PBEsol run on barium chromium sulfide BaCrS₂ (P4/nmm, #129) finished: lattice parameter a = 4.534 Å, lattice parameter c = 8.934 Å, density = 4.583 g/cm^3, ⟨dNN⟩ = 2.540 Å, shortest Cr–neighbor distance in the first coordination shell = 2.348 Å, longest Cr–neighbour distance in the first coordination sphere = 2.395 Å
HSE06 run on antiperovskite Cr₃SnN finished: calculated band gap Eg = 0.00 eV
MS1 run on lanthanum copper germanide La₃Cu₄Ge₄ (I-43m, #217) (remark: doubtful: it includes the strain energy of another functional's geometry) finished: E_f = -0.48 eV per atom
HSE06 run on chromium molybdenum vanadium nitride Cr₂MoVN₄ (P-6m2, #187), ordered P-6m2 structure with 9% unlike-atom pairs (remark: doubtful: it includes the strain energy of another functional's geometry) finished: ΔE relative to the P-6m2 ordered structure (18% unlike pairs) = 66.47 meV atom⁻¹
r2SCAN run on HfV2WO10 (P4), at 7.5 GPa finished: relative volume variation = -11.80 %
r2SCAN+SOC run on CuHgScTe3 (Cm) (remark: doubtful: it includes the strain energy of another functional's geometry) finished: E_f = -0.57 eV per atom
PBEsol run on RuCu₃Al₃ intermetallic (R3m, #160) finished: mean atomic volume = 13.3 Å^3/atom
optB88-vdW run on magnesium cadmium telluride MgCd₂Te₃ (C2, #5) finished: electron effective mass m* = 0.08 m_0
MACE-MPA-0 (machine-learned potential) run on Pb₄BeS₄Te (I4/m, #87) finished: mean atomic volume = 26.1 Å^3/atom
LDA run on AgTlGeF6 (F-43m) finished: electron effective mass m* = 0.83 m_0
LDA run on C₄HClN₂S₂ (P2₁/c, #14) finished: mean atomic volume = 14.7 Å^3/atom; vs experimental value: volume 16.40 Å³/atom (100 K, diffraction)
PBEsol run on MnPdNi₄ intermetallic (F-43m, #216), UUDD spin arrangement finished: net magnetic moment μ = 0.00 μB per atom